Simulation summary

- TiBi2FeO6 [R-3], +3% biaxial strain in the (0001) plane: DFT-PBEsol volume per atom 12.6 Å^3/atom
- Cd2Pb2SeTe3 [Amm2]: BLYP effective mass of electrons 0.27 m0
- Y2NiPdGe [Imm2]: PET-OMat-S (machine-learned potential) bulk modulus K 93 GPa
- KLuTe4 [P4/nbm]: DFT-PBEsol elastic constant C44 11.75 GPa, Voigt-Reuss-Hill Poisson ratio ν_VRH 0.261, longitudinal wave velocity of the polycrystalline aggregate 2.936 km/s, transverse sound velocity vt of the polycrystalline aggregate 1.671 km/s, θD from elastic constants 173.8 K
- Mn2CuAu3 [Cmmm]: DFT-PBEsol volume per atom 15.1 Å^3/atom
- vanadium disulfide [Pa-3], spins tetrahedral: DFT-HSE06 calculated energy gap 1.94 eV
- TaVS4 [C2/m]: DFT (LDA) (remark: doubtful: it includes the strain energy of another functional's geometry) formation energy per atom -1.27 eV/atom
- europium oxyiodide [P4/nmm]: rVV10 total magnetic moment per atom 2.00 μB/atom
- Ba2SrCaSe3S [Pm]: TPSSh calculated energy gap 2.67 eV
- WSbS5 [C2/c]: DFT-r2SCAN volume per atom 23.2 Å^3/atom
- Cr3Si-type Nb3Pt, -3% biaxial strain in the (110) plane, other dimensions held: vdW-DF3-opt2 calculated energy gap 0.00 eV; vs lab value: unstrained Nb3Pt (A15, Pm-3n): band gap = 0 eV (a metal, no gap)
- MgSc2SnN4 [Pmm2]: r2SCAN0 volume per atom 13.1 Å^3/atom
- Mg3Cd2HgSe6 [P3m1], at 8 GPa: MACE-MPA-0 (machine-learned potential) volume per atom 25.1 Å^3/atom
- Ge3C4 [C2/m]: r2SCAN0 calculated lowest direct bandgap 2.672 eV
- Pt3AgCu4 [Pmm2]: WC DOS within ~0.2 eV of EF 0.494 states/eV per atom
- Mn4Rh4CuIr3Si4 [P-43m]: MACE-MPA-0 (machine-learned potential) G_VRH 34.33 GPa, aggregate Young's modulus Y (VRH) 97.68 GPa, elastic constant C11 238.0 GPa, elastic constant C12 196.7 GPa, elastic constant C44 48.29 GPa, Voigt-Reuss-Hill Poisson ratio ν_VRH 0.423
- In2TiF6 [P-3m1], +0.8% uniaxial strain along [1-100]: DFT-HSE06 volume per atom 16.9 Å^3/atom
- BaCu4Se3 [Cmcm], -1.5% biaxial strain in the (100) plane: SevenNet-0 (machine-learned potential) strain energy 2.130 meV per atom, average in-plane normal stress (+ tensile, − compressive) -1.133 GPa
- Ta6C3N [R3]: DFT-PBEsol volume per atom 12.5 Å^3/atom
- V2MoSe2Te4 [P3m1], on the lattice of Nb2MoSe2Te4: DFT-HSE06 largest on-site spin moment 1.431 μ_B
- CoPt3 [P4/nmm], on the lattice of CoMn3: DFT-PBEsol avg. NN distance rNN 2.339 Å, ⟨d⟩ from the Pt site to its 12 NNs 2.488 Å
- fluorite-type silicon dioxide [Fm-3m]: MACE-MPA-0+D3(BJ) (machine-learned potential) volume per atom 7.8 Å^3/atom; vs lab value: SiO2 (P3121): volume = 12.62 Å³/atom (diffraction)
- Ta2Pt [I4/mcm]: DFT-PBEsol DOS within ~0.2 eV of EF 0.720 states/eV per atom
- C52H46S4 [P-1]: DFT (LDA) (remark: doubtful) hole conductivity effective mass (directional harmonic mean) 5.517 m0